Simulation summary

Task: estimate the HSE06 hybrid DFT result for a neutral vacant Y site (Va_{Y}) (next to 3 Ge and 3 Te) in Y6Ge2BiTe3 (No. 12) (36 atoms/cell).
Answer: density of states within about 0.4 eV of the Fermi energy 0.172 states/eV per atom

Task: estimate the r2SCAN+rVV10 result for NiPd3 (No. 123).
Answer: density of states within about 0.4 eV of the Fermi energy 0.989 states/eV per atom, degree of spin polarisation around EF -50.18 % and highest spin moment of any atom 1.100 μ_B

Q: What does DFT (PBEsol) give for Rh2MoZr3 (No. 123)?
A: The density of states within about 0.4 eV of the Fermi energy is 0.690 states/eV per atom.

Q: What does r2SCAN meta-GGA give for a substitutional P impurity at the Ge site (P_{Ge}) (site 1 of 3) in Si8C5Ge3 (No. 8) (1 of 6 replaced)?
A: The density of states within about 0.4 eV of the Fermi energy is 0.120 states/eV per atom.

Task: estimate the DFT (PBEsol) result for a substitutional Al impurity at the Ti site (Al_{Ti}) in B11 AuTi (No. 129) (1 of 16 replaced).
Answer: density of states within about 0.4 eV of the Fermi energy 0.628 states/eV per atom

Q: What does HSE06 hybrid DFT give for the neutral Sn self-interstitial (Sn_{i}) in Sn2In4Au3 (No. 164) (36 atoms/cell)?
A: The density of states within about 0.4 eV of the Fermi energy is 0.306 states/eV per atom.

Task: estimate the HSE06 hybrid DFT result for Pb substituting for Ti in NiAs-type TiSe (P63/mmc) (1 in 18) (remark: doubtful: the k-mesh, or the interpolation on it, may be too coarse).
Answer: density of states within about 0.4 eV of the Fermi energy 0.470 states/eV per atom

Task: estimate the SOGGA result for Ni substituting for Pd in PdAu2Sn3 (R-3c) (1 in 4).
Answer: density of states within about 0.4 eV of the Fermi energy 0.379 states/eV per atom

Q: What does r2SCAN+SOC give for CaPtPdAl2 (P4/nmm)?
A: The density of states within about 0.4 eV of the Fermi energy is 0.443 states/eV per atom.

Task: estimate the r2SCAN+rVV10 result for Mn3LiS4F2 (No. 164).
Answer: density of states within about 0.4 eV of the Fermi energy 0.260 states/eV per atom, degree of spin polarisation around EF 92.78 % and highest spin moment of any atom 4.314 μ_B

Q: What does r2SCAN meta-GGA give for Rh4HfLa2Ge3 (No. 115)?
A: The density of states within about 0.4 eV of the Fermi energy is 0.547 states/eV per atom.

Task: estimate the DFT-LDA result for IrB (No. 62).
Answer: density of states within about 0.4 eV of the Fermi energy 0.133 states/eV per atom

Task: estimate the r2SCAN+D3(BJ) result for a substitutional I impurity at the Se site (I_{Se}) (next to 3 Zr) in PtZrSe2Te2 (No. 156) (1 of 8 replaced).
Answer: density of states within about 0.4 eV of the Fermi energy 0.270 states/eV per atom

Task: estimate the r2SCAN meta-GGA result for a substitutional Hg impurity at the Ag site (Hg_{Ag}) in Ag2PdMg4 (No. 166) (1 of 8 replaced).
Answer: density of states within about 0.4 eV of the Fermi energy 0.302 states/eV per atom

Q: What does HISS give for neutral C in an interstitial position (C_{i}) in PdRhV6 (No. 200) (32 atoms/cell)?
A: The density of states within about 0.4 eV of the Fermi energy is 0.640 states/eV per atom.

Task: estimate the rev-vdW-DF2 result for Ir4Ag3 (Fmmm).
Answer: density of states within about 0.4 eV of the Fermi energy 0.758 states/eV per atom

Task: estimate the r2SCAN+SOC result for a neutral Y-on-Rh antisite (site 1 of 3) in Y6RuRh5 (Cmmm) (36-atom cell).
Answer: density of states within about 0.4 eV of the Fermi energy 0.430 states/eV per atom

Q: What does HSE03 give for Sn2CdSeTe2 (C2)?
A: The density of states within about 0.4 eV of the Fermi energy is 0.146 states/eV per atom.

Experimentally, FeB (Pnma) has an ordered moment of 1.1 μB (for Fe, 4 K, magnetisation).
Task: estimate the OFR2 result for FeB (No. 62).
Answer: density of states within about 0.4 eV of the Fermi energy 0.733 states/eV per atom, degree of spin polarisation around EF -60.99 % and highest spin moment of any atom 1.234 μ_B

Task: estimate the HSE06 hybrid DFT result for a substitutional N impurity at the C site (N_{C}) in AlZr3C2 MAX phase (1 of 16 replaced).
Answer: density of states within about 0.4 eV of the Fermi energy 0.215 states/eV per atom

Q: What does r2SCAN meta-GGA give for GaAgAu5 (No. 123)?
A: The density of states within about 0.4 eV of the Fermi energy is 0.273 states/eV per atom.

Task: estimate the HSE06 hybrid DFT result for a neutral vacant Al site (Va_{Al}) in Al2Mo5Ti (No. 166) (32 atoms/cell).
Answer: density of states within about 0.4 eV of the Fermi energy 0.551 states/eV per atom

Task: estimate the r2SCAN meta-GGA result for a neutral Ti-on-Zn antisite (site 5 of 5) in TiAg3Zn12 (P4/mmm) (32-atom cell).
Answer: density of states within about 0.4 eV of the Fermi energy 0.373 states/eV per atom

Q: What does r2SCAN+D3(BJ)-ATM give for GaAl5Pt8Ca4Si2 (No. 35) (far configuration)?
A: The density of states within about 0.4 eV of the Fermi energy is 0.435 states/eV per atom and the pair binding energy (negative = bound) is 0.002 eV.

Task: estimate the HSE06 hybrid DFT result for a neutral Sb-on-Pd antisite (Sb_{Pd}) (next to 3 Mg, 7 Pd and 2 Sb) in Pd4MgSb (No. 12) (36 atoms/cell).
Answer: density of states within about 0.4 eV of the Fermi energy 0.291 states/eV per atom

Q: What does DFT-LDA give for Al3CuNi3Pt (No. 99)?
A: The density of states within about 0.4 eV of the Fermi energy is 0.420 states/eV per atom.

Task: estimate the HSE06 hybrid DFT result for Mg substituting for Si (site 9 of 11) in Ge4Si11C (Pm) (1 in 22) (remark: doubtful: the cell, or its vacuum, may be too small for this result).
Answer: density of states within about 0.4 eV of the Fermi energy 0.047 states/eV per atom

Q: What does r2SCAN meta-GGA give for Ni substituting for Pt (14-fold site) in CaSc2Pt3 (P4/mmm) (1 in 12)?
A: The density of states within about 0.4 eV of the Fermi energy is 0.492 states/eV per atom.

Task: estimate the DFT (PBEsol) result for a substitutional Ti impurity at the Sc site (Ti_{Sc}) (next to 4 Pt and 4 Rh) in PtRh2Sc3 (No. 123) (8.33% Ti-doped).
Answer: density of states within about 0.4 eV of the Fermi energy 0.605 states/eV per atom

Q: What does optPBE-vdW give for a substitutional Sn impurity at the Ni site (Sn_{Ni}) in Cu3Au-type InNi3 (1 of 24 replaced)?
A: The density of states within about 0.4 eV of the Fermi energy is 1.117 states/eV per atom and the highest spin moment of any atom is 0.003 μ_B.

Task: estimate the rev-vdW-DF2 result for neutral N in an interstitial position (N_{i}) in Sc6SbAs3S2 (No. 2) (36 atoms/cell).
Answer: density of states within about 0.4 eV of the Fermi energy 0.324 states/eV per atom

Q: What does EV93 give for a neutral vacant Y site (Va_{Y}) in ZnCoY2 (No. 225) (32 atoms/cell)?
A: The density of states within about 0.4 eV of the Fermi energy is 0.809 states/eV per atom.